DFT results

According to AM05, MnCo3 (P63/mmc, hexagonal) has a net moment of 0.46 μB/atom. As measured, Co0.75Mn0.25 (alloy, Fm-3m) has a saturation moment per atom of 0.5 μB (magnetisation).
At the GGA-PBEsol level, TaCo6Ge5 (Cmmm, orthorhombic) shows a net moment of 0.17 μB/atom.